Computed values

We ran HSE06 hybrid DFT on Ca₂La₃Si₃O₁₃ [P6₃/m, #176] and found that its theoretical direct band gap is 1.44 eV.

When C₇H₁₀ClN [Pca2₁, #29] is calculated with HSE06 hybrid DFT, the theoretical direct band gap is 5.28 eV and the theoretical fundamental gap including spin–orbit effects is 5.16 eV.

We ran r2SCAN+rVV10 on C₉H₈MnO₆ [P2₁, #4] and found that its theoretical direct band gap is 2.33 eV.

We ran HSE06 hybrid DFT on Cs₂TlCuF₆ [Fm3̄m, #225] and found that its theoretical direct band gap is 1.70 eV and its theoretical fundamental gap including spin–orbit effects is 1.68 eV.

We ran r2SCAN meta-GGA on GdBi₂O₄At [P4/mmm, #123] and found that its theoretical direct band gap is 1.46 eV and its theoretical fundamental gap including spin–orbit effects is 0.36 eV.

When FeO(SO₄) [C2/c, #15] is calculated with HSE06 hybrid DFT, the theoretical direct band gap is 1.90 eV.

When Sr₂HgO₂At₂ [C2/m, #12] is calculated with HSE06 hybrid DFT, the theoretical direct band gap is 3.37 eV, the theoretical fundamental gap including spin–orbit effects is 2.19 eV and the theoretical lowest direct energy gap with spin–orbit effects is 2.61 eV.

We ran HSE06 hybrid DFT on Li2MnAlS4 [P2/m] and found that its theoretical direct band gap is 0.98 eV.

When FrHS₂O₇ [P1̄, #2] is calculated with HSE06 hybrid DFT, the theoretical direct band gap is 7.24 eV, the theoretical fundamental gap including spin–orbit effects is 7.22 eV and the theoretical lowest direct energy gap with spin–orbit effects is 7.22 eV.

When Tl₂UZrO₆ [Fm3̄m, #225] is calculated with HSE06 hybrid DFT, the theoretical direct band gap is 2.07 eV, the theoretical fundamental gap including spin–orbit effects is 1.92 eV and the theoretical lowest direct energy gap with spin–orbit effects is 1.92 eV.

In the lab, BiCrO3 (C2/c) shows a band gap of 2.7 eV (approximate value). When orthorhombic bismuth chromite is calculated with HSE06 hybrid DFT, the theoretical direct band gap is 3.57 eV and the theoretical fundamental gap including spin–orbit effects is 2.82 eV.

When K₂Ce₂PuS₆ [C2/m, #12] is calculated with HSE06 hybrid DFT, the theoretical direct band gap is 0.86 eV.

We ran HSE06 hybrid DFT on CrPaTaO6 [C2/c] and found that its theoretical direct band gap is 3.31 eV and its theoretical fundamental gap including spin–orbit effects is 3.13 eV.

When KYb(NH₂)₄ [C2/c, #15] is calculated with HSE06 hybrid DFT, the theoretical direct band gap is 4.11 eV.

When Bi2MnGaO6 [P1] is calculated with HSE06 hybrid DFT, the theoretical direct band gap is 2.73 eV and the theoretical fundamental gap including spin–orbit effects is 2.47 eV.

When Hf₂Ni₂AlSb [I4̄2d, #122] is calculated with HSE06 hybrid DFT, the theoretical direct band gap is 0.65 eV, the theoretical fundamental gap including spin–orbit effects is 0.58 eV and the theoretical lowest direct energy gap with spin–orbit effects is 0.58 eV.

When LaY₃Se₆ [P2₁/m, #11] is calculated with HSE06 hybrid DFT, the theoretical direct band gap is 1.42 eV and the theoretical fundamental gap including spin–orbit effects is 1.36 eV.

When C₁₀H₁₀N₁₂O₂Zn [P2₁/c, #14] is calculated with HSE06 hybrid DFT, the theoretical direct band gap is 4.04 eV and the theoretical fundamental gap including spin–orbit effects is 4.04 eV.

When Ta₂O₃(TeO₃)₂ [P2₁/c, #14] is calculated with HSE06 hybrid DFT, the theoretical direct band gap is 4.74 eV, the theoretical fundamental gap including spin–orbit effects is 4.61 eV and the theoretical lowest direct energy gap with spin–orbit effects is 4.65 eV.

Measurements on CoBr2 (P-3m1) find a band gap of 3.0 eV (film, 1 layer, scanning tunnelling spectroscopy). We ran HSE06 hybrid DFT on CoBr2 [P-3m1] and found that its theoretical direct band gap is 3.54 eV.

We ran HSE06 hybrid DFT on La₂(SeO₃)₃ (lanthanum selenite) [Pnma, #62] and found that its theoretical direct band gap is 5.12 eV and its theoretical fundamental gap including spin–orbit effects is 5.05 eV.

When ZrSiO4 (I41/amd) is measured, the band gap is 6.5 eV (body-centred tetragonal, approximate experimental value). When ZrSiO₄ (zirconium orthosilicate) [I4₁/amd, #141] is calculated with GW (G0W0 from r2SCAN), the theoretical direct band gap is 7.59 eV, the renormalisation factor Z at the valence-band maximum is 0.78, the renormalisation factor Z at the conduction-band minimum is 0.81, the theoretical fundamental gap including spin–orbit effects is 7.30 eV and the theoretical lowest direct energy gap with spin–orbit effects is 7.59 eV.

When HgB₂C₈N₈ [P3̄m1, #164] is calculated with HSE06 hybrid DFT, the theoretical direct band gap is 6.42 eV, the theoretical fundamental gap including spin–orbit effects is 6.28 eV and the theoretical lowest direct energy gap with spin–orbit effects is 6.28 eV.

We ran HSE06 hybrid DFT on Sr₂Eu₂Bi₂O [I4/mmm, #139] and found that its theoretical direct band gap is 0.81 eV.